| Compound | Space group | System | Functional | Result | experimental value |
|---|---|---|---|---|---|
| Mg2CdP2 | I-42d | - | r²SCAN | hydrogenic donor ionization energy E_D 23.4 meV; donor Bohr radius 21.2 Å; static dielectric constant for point-charge screening 14.2 | - |
| Zn2InAl3Se8 | P-4 | - | r2SCAN+rVV10 | magnetic moment per atom 0.00 μ_B/atom | - |
| LiCu2Mg2Be2Al3S10 | P2_1 | - | HSE | calculated bandgap energy 4.02 eV | - |
| BaIn2Te4 | I422 | - | r²SCAN | V/N 38.6 Å3/atom | - |
| Y8O10(O2)F2 | P-1 | - | r²SCAN | modulus of rigidity 66 GPa; Young's modulus 171 GPa | - |
| GaGeSe4 | I-42m | (110) surface | r2SCAN+rVV10 | electron work function 5.31 eV | - |
| Re2TcI9 | P2_1/m | - | r2SCAN+rVV10 | modulus of rigidity 8 GPa; Young's modulus 20 GPa | - |
| NaSc2Mg2B6 | P-6m2 | - | r2SCAN+rVV10 | E_f -0.52 eV atom⁻¹ | - |
| InGa14Sb3As12 | I-4 | - | r2SCAN+rVV10 | bulk modulus K 69 GPa | - |
| TiNb15Co16Ge12Si4 | I-43m | - | revTPSS | E_f -0.56 eV atom⁻¹ | - |
| NaV2O5 | C2/m | - | r²SCAN | bulk modulus K 56 GPa | - |
| NiPt2Be3 | P-3m1 | - | r²SCAN | bulk modulus K 213 GPa | - |
| CaGeSiO5 | C2/c | (100) face | r²SCAN | ionization potential 6.93 eV | - |
| W2SeS3 | R3m | - | r2SCAN+rVV10 | ρ 8.00 g cm⁻³; energy relative to competing phases 2 meV per atom; atomisation energy per atom 5.61 eV atom⁻¹ | - |
| Sn2TeI2 | P2_1/m | hydrogen interstitial defect (H_i) | the study of a defect (r2SCAN+rVV10, against HSE06's band edges) | defect formation energy E_f (E_F at midgap, most favorable chemical potentials) 1.49 eV | - |
| Ca5SnTe6 | P-3m1 | (01-12) surface | r2SCAN+rVV10 | surface energy γ 0.55 J m-2 | - |
| Bi3SbS6 | Pm | - | r2SCAN+rVV10 | V/N 25.9 Å3/atom | - |
| MgZnSnO4 | P4_122 | - | a hybrid's calculation of manganese's light (HSE06 ΔSCF on r2SCAN+U's structure, scaled to measurement) | Mn²⁺ emission energy 2.43 eV | - |
| Cs2PbW3O12 | P2_13 | - | r²SCAN | E_f -2.15 eV atom⁻¹ | - |
| InAs | P4_2/mnm | - | r2SCAN+rVV10 | ρ 5.31 g cm⁻³; energy relative to competing phases 78 meV per atom; atomisation energy per atom 3.14 eV atom⁻¹ | InAs (F-43m): cohesive energy 2.82 eV per atom; InAs (zinc-blende, F-43m): density 5.668 g/cm³ (X-ray density from lattice constant) |
| Mg5PtV12O36 | P-1 | - | r²SCAN | bulk modulus K 56 GPa | - |
| rock-salt ScN | Fm-3m | - | G0W0 from r2SCAN | calculated E_g^QP (G₀W₀) 1.09 eV | band gap 0.9 eV |
| Sc2TaNb20S40 | P-1 | - | r²SCAN | E_f -1.36 eV atom⁻¹ | - |
| Zr26Ni27Sn26Sb | F-43m | - | r²SCAN | largest atomic magnetic moment 0.27 μ_B; spontaneous magnetization 0.00 T; energetic preference for ferromagnetism over the lowest-lying alternative ordering -8 meV per magnetic atom | - |